Computed values

orthorhombic chromium monoboride by PET-OMat-S (machine-learned potential) => average volume per atom 8.3 Å^3/atom [experiment: volume 8.55 Å³/atom (diffraction)]
tetragonal Sr2TiNbO6 (I4/m, tetragonal) by PBEsol => average volume per atom 12.4 Å^3/atom
zinc aluminate spinel (Fd-3m, cubic) by PBEsol => average volume per atom 9.5 Å^3/atom [experiment: volume 9.46 Å³/atom (diffraction)]
gamma-titanium monoaluminide by PBEsol => average volume per atom 15.8 Å^3/atom
cubic SrTiO3 (Pm-3m) by MACE-MPA-0+D3(BJ) (machine-learned potential) => average volume per atom 12.0 Å^3/atom [experiment: volume 11.91 Å³/atom (diffraction)]
hexagonal IrCuAl2 (P63mc, hexagonal) by PET-OMat-S (machine-learned potential) => average volume per atom 14.8 Å^3/atom
rhombohedral Mg2TiSnO6 (R3, rhombohedral) by rigid-ion Morse (force field) => average volume per atom 11.0 Å^3/atom
4H-elemental silver by PBEsol => average volume per atom 16.6 Å^3/atom [experiment: volume 18.04 Å³/atom (diffraction)]
orthorhombic WCoB (Pnma, orthorhombic) by PBEsol => average volume per atom 10.0 Å^3/atom [experiment: volume 10.20 Å³/atom (diffraction)]
rhombohedral W2Co3Ir (R-3m, rhombohedral) by PET-OMat-S (machine-learned potential) => average volume per atom 12.9 Å^3/atom
rhombohedral antimony(III) selenide by PBE+D4 => average volume per atom 26.2 Å^3/atom [experiment: Sb2Se3 (Pnma): volume 27.09 Å³/atom (diffraction)]
trigonal B2NP (P3m1, trigonal) by PBE => average volume per atom 8.9 Å^3/atom
In2SeS (C2/m) by LDA => average volume per atom 23.4 Å^3/atom
germanium (Ge) by LDA => average volume per atom 21.9 Å^3/atom [experiment: volume 22.63 Å³/atom (298 K, diffraction)]
trigonal RuCo2 (P-3m1, trigonal) by SevenNet-l3i5 (machine-learned potential) => average volume per atom 12.1 Å^3/atom
orthorhombic CsCNS (Pnma, orthorhombic) by PET-OMAD-S (machine-learned potential) => average volume per atom 25.7 Å^3/atom [experiment: volume 26.31 Å³/atom (diffraction)]
tetragonal ordered Si0.75Ge0.25 (P-4m2, tetragonal) by GFN1-xTB (tight binding) => average volume per atom 22.6 Å^3/atom
monoclinic In3AlGa2N6 (C2/m, monoclinic) by PET-OMat-S (machine-learned potential) => average volume per atom 11.2 Å^3/atom
monoclinic TaWS4 (Pm, monoclinic) by rev-vdW-DF2 => average volume per atom 18.5 Å^3/atom
SnSiO4 (Cmmm) by LDA => average volume per atom 9.7 Å^3/atom
trigonal In2AlSb3 (P3m1, trigonal) by PET-MAD-S 1.6 (machine-learned potential) => average volume per atom 33.1 Å^3/atom
orthorhombic cadmium monoantimonide (CdSb) (Pbca, orthorhombic) by vdW-DF-cx => average volume per atom 29.1 Å^3/atom [experiment: volume 28.46 Å³/atom (diffraction)]
PdTeSe (P3m1) by r2SCAN => average volume per atom 22.5 Å^3/atom
orthorhombic ordered Hf0.25Zr0.75Se2 (C222, orthorhombic) by GFN1-xTB (tight binding) => average volume per atom 26.3 Å^3/atom